We ran r2SCAN on CaGaSn (P6_3/mmc) and found that its V/N is 26 Å³ per atom.
As measured, TcO3F (P21/c) has a volume of 13.40 Å³/atom (158 K, diffraction). We ran r2SCAN+rVV10 on TcO3F (P2_1/c) and found that its V/N is 15 Å³ per atom.
As measured, Cu2MnAl (Fm-3m) has a volume of 13.17 Å³/atom (diffraction). We ran r2SCAN on L21 Cu2MnAl and found that its V/N is 13 Å³ per atom.
We ran r2SCAN on TiCoNiBe3 (P-6m2) and found that its V/N is 10 Å³ per atom.
When RaMg2Sb2 (P-3m1) is calculated with r2SCAN+rVV10, the V/N is 33 Å³ per atom.
When HgIn2Sn2 (P2_1/m) is calculated with r2SCAN+rVV10, the V/N is 26 Å³ per atom.
When Cu2PdSn (F-43m) is calculated with r2SCAN+rVV10, the V/N is 15 Å³ per atom.
When CaAl2As2 (R-3m) is calculated with r2SCAN+rVV10, the V/N is 23 Å³ per atom.
We ran rev-vdW-DF2 on BiSb3O6 (P1) and found that its V/N is 18 Å³ per atom.
When Ag2HgSiTe4 (P-42m) is calculated with r2SCAN+rVV10, the V/N is 31 Å³ per atom.
Experimentally, NaAlGe (P4/nmm) has a volume of 21.46 Å³/atom (diffraction). We ran r2SCAN on NaAlGe (P4/nmm) and found that its V/N is 21 Å³ per atom.
When NaVMoO6 (P3) (no spin) is calculated with r2SCAN, the V/N is 13 Å³ per atom.
We ran r2SCAN+D4 on NeAs2 (P63/mmc) and found that its V/N is 27 Å³ per atom.
We ran r2SCAN on SmCo2P2 (I4/mmm) and found that its V/N is 14 Å³ per atom.
We ran r2SCAN on CaIn4P4 (P-3m1) and found that its V/N is 25 Å³ per atom.
When CsBiF4 (P2_1) is calculated with rev-vdW-DF2, the V/N is 23 Å³ per atom.
We ran r2SCAN on NbSb (P-6m2) and found that its V/N is 21 Å³ per atom.
When CuScCl4 (Cmcm) is calculated with r2SCAN+D4, the V/N is 22 Å³ per atom.
When AgCdBr3 (R3c) is calculated with PBEsol, the V/N is 27 Å³ per atom.
We ran r2SCAN+rVV10 on Cs2Ga2As2O7 (P-3m1) and found that its V/N is 19 Å³ per atom.
When Ag2TeI6 (P-31m) is calculated with r2SCAN+D4, the V/N is 37 Å³ per atom.
Experiment gives CsNb(PO4)2 (C2/m) a volume of 16.70 Å³/atom (diffraction). We ran r2SCAN on CsNb(PO4)2 (P2_1/m) and found that its V/N is 17 Å³ per atom.
We ran r2SCAN+rVV10 on SiB3N3H4 (P2_1/c) and found that its V/N is 11 Å³ per atom.
We ran r2SCAN on YPaIr2Ge4 (Immm) and found that its V/N is 19 Å³ per atom.
When TeCl2 (C2) is calculated with r2SCAN+D4, the V/N is 31 Å³ per atom.
When SrPdIn2 (Cmcm) is calculated with r2SCAN, the V/N is 25 Å³ per atom.
We ran r2SCAN on Zr5Si3P (P6_3/mcm) and found that its V/N is 18 Å³ per atom.
We ran HSE06 on HgTaO3 (P-31m) and found that its V/N is 18 Å³ per atom.
When Li6TlSb (R-3m) is calculated with r2SCAN, the V/N is 18 Å³ per atom.
When ErNbO4 (Cmc2_1) is calculated with r2SCAN, the V/N is 13 Å³ per atom.
We ran r2SCAN on Cs2SrSb2O7 (C2/c) and found that its V/N is 21 Å³ per atom.
Measurements on YbAgGe (P-62m) find a volume of 19.81 Å³/atom (diffraction). When YbAgGe (P-62m) is calculated with r2SCAN, the V/N is 21 Å³ per atom.